[LDA] orthorhombic Ca2SSe2Sn (Imm2, No. 44), (001) biaxial strain, ε = +0.75%: volume = 24.6 Å³/atom
[r2SCAN] anatase-type O2Zr (I4_1/amd, No. 141), at 8 gigapascals: volume = 13.8 Å³/atom; vs observed: O2Zr (P21/c) at ambient pressure: volume = 11.74 Å³/atom (diffraction)
[PBEsol] Sr2BN2Br (R-3m): volume = 21.1 Å³/atom
[HISS] tetragonal La2MgNZn (P4/mmm, No. 123): volume = 22.8 Å³/atom
[r2SCAN] tetragonal Ge2Ni2Y (I4/mmm, No. 139): volume = 15.9 Å³/atom
[HSE06+D3(BJ)] orthorhombic AlClO (Pmmn, No. 59): volume = 14.4 Å³/atom; vs observed: volume = 16.71 Å³/atom (diffraction)
[vdW-DF2] rhombohedral Br2HK (R-3m, No. 166) (remark: doubtful: it relaxed to a cell whose proportions differ from the given one's by over 8%): volume = 36.0 Å³/atom
[PBEsol] orthorhombic CaO5Sn2 (Cmcm, No. 63): volume = 14.3 Å³/atom
[PET-OMAD-S (machine-learned potential)] cubic AlRu4Sn3 (Im-3m, No. 229): volume = 15.5 Å³/atom
[HSE06] Pd2PtIn3 (P-3m1): volume = 17.5 Å³/atom
[r2SCAN] SnSiO4 (Cmmm), -4.5% biaxial strain in the (001) plane: volume = 9.3 Å³/atom
[TM] tetragonal CoSn2 (I4/mcm, No. 140), +2.4% axial strain in the [100] direction: volume = 17.8 Å³/atom; vs observed: unstrained CoSn2 (I4/mcm): volume = 18.42 Å³/atom (diffraction)
[HSE06] orthorhombic Mo2Nb3 (Fmmm, No. 69): volume = 16.7 Å³/atom
[r2SCAN] hexagonal CdRbSb (P6_3/mmc, No. 194): volume = 37.5 Å³/atom
[PBEsol+D3(BJ)] orthorhombic As3Sn (Pmm2, No. 25): volume = 21.1 Å³/atom
[optB88-vdW] AlCV2 MAX phase (P6_3/mmc, No. 194): volume = 12.0 Å³/atom